{"compound": "monoclinic technetium chloride (TcCl3)", "space_group": "C2/m", "system": "nanosheet, thickness of 2 layers", "method": "r2SCAN+D3(BJ)", "calculated VBM–CBM gap [eV]": 0.00}
{"compound": "K2BeO2", "space_group": "P21/c", "system": "(010) surface, 11.5 Å film", "method": "HSEsol", "calculated VBM–CBM gap [eV]": 3.17}
{"compound": "tetragonal magnesium aluminum selenide (MgAl2Se4)", "space_group": "I-42m", "method": "HSE06", "calculated VBM–CBM gap [eV]": 3.08}
{"compound": "intermetallic Ta3W", "system": "(110) slab, ~9 Å thick, outermost W replaced by Re", "method": "r²SCAN", "calculated VBM–CBM gap [eV]": 0.00}
{"compound": "(10-10) hexagonal intermetallic TaNiGa surface", "space_group": "P-62m", "system": "slab thickness = 10.9 Å", "method": "HSE06", "calculated VBM–CBM gap [eV]": 0.00}
{"compound": "rhombohedral intermetallic MnCo4Al3", "space_group": "R-3m", "method": "HISS", "calculated VBM–CBM gap [eV]": 0.00}
{"compound": "(001) B20 PtAl surface", "system": "slab thickness = 9.7 Å", "method": "r²SCAN", "calculated VBM–CBM gap [eV]": 0.00, "measured": "bulk PtAl (cubic chiral B20 (FeSi type), P213): band gap = 0 eV (metallic, no gap)"}
{"compound": "Ruddlesden-Popper Sr2SnO4", "space_group": "I4/mmm", "method": "HSE06", "calculated VBM–CBM gap [eV]": 4.53, "measured": "Sr2SnO4 (Cmce): optical gap = 4.6 eV (roughly, at an unstated temperature, by optical absorption)"}
{"compound": "NiTi", "space_group": "P21/m", "system": "(001) surface, 9.3 Å film", "method": "HSE06", "calculated VBM–CBM gap [eV]": 0.00, "measured": "bulk NiTi (martensite, P21/m): band gap = 0 eV (metallic, no gap)"}
{"compound": "(010) monoclinic CaBiO2Cl surface", "space_group": "P21/m", "system": "slab thickness = 8.2 Å", "method": "r²SCAN", "calculated VBM–CBM gap [eV]": 3.58}
{"compound": "(010) monoclinic Bi2InS4I surface", "space_group": "C2/m", "system": "slab thickness = 7.9 Å", "method": "HSE06", "calculated VBM–CBM gap [eV]": 3.00}
{"compound": "NpO2", "space_group": "Fm-3m", "system": "(110) surface, 5.6 Å film", "method": "r²SCAN", "remark": "doubtful: so small a gap may close between the k-points", "calculated VBM–CBM gap [eV]": 0.10, "measured": "NpO2 (Fm-3m): band gap = 2.85 eV (film, 295 K, optical absorption)"}
{"compound": "BaSrSi", "space_group": "F-43m", "method": "HSE06", "calculated VBM–CBM gap [eV]": 0.60}
{"compound": "monoclinic CdPbSn2Be2Se6", "space_group": "Pm", "method": "HSE06", "calculated VBM–CBM gap [eV]": 0.41}
{"compound": "orthorhombic lanthanum gallium silicide (La2GaSi5)", "space_group": "Amm2", "method": "HSE06", "calculated VBM–CBM gap [eV]": 0.00}
{"compound": "monoclinic ordered In0.625Ga0.375Te0.25Se0.5S0.25", "space_group": "Pm", "method": "r2SCANh", "calculated VBM–CBM gap [eV]": 1.50}
{"compound": "C15 EuIr2", "method": "PBEsol", "calculated VBM–CBM gap [eV]": 0.00, "measured": "band gap = 0 eV (a metal, no gap)"}
{"compound": "CdI2-type VBr2", "system": "nanosheet, thickness of 2 layers", "method": "evGW0@r2SCAN", "remark": "not the ground state", "calculated VBM–CBM gap [eV]": 4.92}
{"compound": "orthorhombic intermetallic Ta3V2Ni", "space_group": "Cmmm", "method": "PBEsol", "calculated VBM–CBM gap [eV]": 0.00}
{"compound": "monoclinic niobium telluride (Nb2Te3)", "space_group": "C2/m", "system": "(010) surface, slab thickness = 3.6 Å", "method": "r²SCAN", "calculated VBM–CBM gap [eV]": 0.28}
{"compound": "orthorhombic manganese zinc nitride (MnZn2N3)", "space_group": "Cmc21", "system": "(100) surface, slab thickness = 4.7 Å", "method": "r2SCAN+rVV10", "remark": "not the ground state", "calculated VBM–CBM gap [eV]": 0.35}
{"compound": "Cd8Se3STe4", "space_group": "Pm", "method": "PBEsol0", "calculated VBM–CBM gap [eV]": 1.50}
{"compound": "H2InPO5", "space_group": "P-1", "system": "(100) surface, 10.4 Å film", "method": "r²SCAN", "calculated VBM–CBM gap [eV]": 2.45}
{"compound": "tetragonal nickel silver silicide (Ni2AgSi)", "space_group": "P4/mmm", "system": "(110) surface, slab thickness = 3.9 Å", "method": "PBEsol+DMFT", "calculated VBM–CBM gap [eV]": 0.00}
{"compound": "(001) orthorhombic intermetallic Ta5Ru6Cu surface", "space_group": "Immm", "system": "slab thickness = 6.6 Å", "method": "HSE06", "calculated VBM–CBM gap [eV]": 0.00}
{"compound": "orthorhombic intermetallic Ca3InGa", "space_group": "Cmcm", "method": "HSEsol", "calculated VBM–CBM gap [eV]": 0.00}
{"compound": "monoclinic tantalum molybdenum carbide (TaMo2C2)", "space_group": "C2/m", "method": "HSE12", "calculated VBM–CBM gap [eV]": 0.00}
{"compound": "(100) tetragonal Cs2IrClBr5 surface", "space_group": "I4mm", "system": "slab thickness = 14.7 Å", "method": "HSE06", "calculated VBM–CBM gap [eV]": 1.01}
{"compound": "orthorhombic magnesium zirconium nitride (MgZr2N3)", "space_group": "Pnma", "system": "(001) surface, slab thickness = 14.3 Å", "method": "HSEsol", "calculated VBM–CBM gap [eV]": 0.00}
{"compound": "orthorhombic yttrium tungsten carbide (YWC2)", "space_group": "Pnma", "system": "(110) surface, slab thickness = 7.2 Å", "method": "r²SCAN", "calculated VBM–CBM gap [eV]": 0.00}
{"compound": "monoclinic La4PdPS2", "space_group": "P2/m", "method": "BLYP", "calculated VBM–CBM gap [eV]": 0.00}
{"compound": "tetragonal intermetallic V2RhGa", "space_group": "I4/mmm", "method": "HSEsol", "calculated VBM–CBM gap [eV]": 0.00}